Calculated properties

Sn4P3 (R-3m) by DFT-r2SCAN → magnetic moment per atom 0.0 Bohr magnetons per atom
RaPd2As2 (I4/mmm) by DFT-r2SCAN → magnetic moment per atom 0.0 Bohr magnetons per atom
GeTe (Pnma) by r2SCAN+rVV10 → magnetic moment per atom 0.0 Bohr magnetons per atom
Sr2CoSi2O7 (P42/mnm) by r2SCAN+U → magnetic moment per atom 0.0 Bohr magnetons per atom [measured: Sr2CoSi2O7 (P-421m): saturation moment per atom = 0.2917 μB (single crystal, in a saturating field, 2 K, high-field magnetization up to 32 T)]
Rb2Au2Zn (Cmcm) by DFT-r2SCAN → magnetic moment per atom 0.0 Bohr magnetons per atom
U3BC3 (P4/nmm) by DFT-PBE → magnetic moment per atom 0.2 Bohr magnetons per atom
Nb2Co7 (Fmmm) by DFT-r2SCAN → magnetic moment per atom 1.1 Bohr magnetons per atom
KPt2ScO6 (P-31m) by DFT-r2SCAN → magnetic moment per atom 0.0 Bohr magnetons per atom